First-principles data

- D019 SnNi₃, neutral tin-site vacancy (VSn), supercell size: 24 atoms: PBE density of states N(E) averaged over approximately EF ± 0.4 eV 1.022 states/eV per atom, DOS spin polarization near EF -10.37 %, net μ_spin per cell 1.302 Bohr magnetons, maximum site-projected spin moment 0.100 Bohr magnetons
- CdI2-type FeI₂: r2SCAN+rVV10 density of states N(E) averaged over approximately EF ± 0.4 eV 0.745 states/eV per atom, maximum site-projected spin moment 3.496 Bohr magnetons; vs experiment: ordered moment 3.7 μB (for Fe)
- V₂W₂S₇Se [Pm], chlorine replacing sulfur (Cl_S) (site 4 of 7), 14.3% Cl-doped: r²SCAN (remark: doubtful) density of states N(E) averaged over approximately EF ± 0.4 eV 0.247 states/eV per atom
- delta-NbH₂, neutral hydrogen-site vacancy (VH), supercell size: 24 atoms: PBEsol density of states N(E) averaged over approximately EF ± 0.4 eV 0.355 states/eV per atom
- ordered Ta₀.₆Nb₀.₄C [I4/mmm]: WC (remark: doubtful) density of states N(E) averaged over approximately EF ± 0.4 eV 0.329 states/eV per atom
- ordered Hf₀.₂₅Ti₀.₇₅Si₂ [C222], vanadium replacing titanium (site 2 of 2), 1 out of 6: LDA density of states N(E) averaged over approximately EF ± 0.4 eV 0.307 states/eV per atom
- Zr6CN3 [R3], neutral N vacancy (site 1 of 3), 30-atom cell: LDA density of states N(E) averaged over approximately EF ± 0.4 eV 0.586 states/eV per atom
- TiCrP [P-62m], Mn substituting for Cr, 1 in 9: PBEsol density of states N(E) averaged over approximately EF ± 0.4 eV 0.535 states/eV per atom
- HfTa4C5 [C2/m], neutral O interstitial, 30-atom cell: r2SCAN+rVV10 density of states N(E) averaged over approximately EF ± 0.4 eV 0.252 states/eV per atom
- PbSiGe₂ [P3m1]: r²SCAN density of states N(E) averaged over approximately EF ± 0.4 eV 0.116 states/eV per atom
- ThFeB₄ (thorium iron boride) [Cmmm]: r²SCAN density of states N(E) averaged over approximately EF ± 0.4 eV 0.307 states/eV per atom, DOS spin polarization near EF 16.32 %, maximum site-projected spin moment 2.155 Bohr magnetons
- CoNi2Al3 [P-3m1]: PBEsol density of states N(E) averaged over approximately EF ± 0.4 eV 0.580 states/eV per atom
- Li-Au-Cd compound Li₂AuCd [Fm3̄m], gallium replacing cadmium (GaCd), 1 out of 8: PBEsol density of states N(E) averaged over approximately EF ± 0.4 eV 0.292 states/eV per atom
- Pt [Fm-3m], Au substituting for Pt, 1 in 27: PBE (remark: doubtful) density of states N(E) averaged over approximately EF ± 0.4 eV 1.507 states/eV per atom
- Ru-Co-Rh compound RuCoRh [P3m1]: LAK density of states N(E) averaged over approximately EF ± 0.4 eV 1.065 states/eV per atom, DOS spin polarization near EF -13.34 %, maximum site-projected spin moment 2.067 Bohr magnetons
- cubic Laves phase Cu₂Mg, neutral oxygen interstitial (Oᵢ), supercell size: 24 atoms: PBEsol density of states N(E) averaged over approximately EF ± 0.4 eV 0.321 states/eV per atom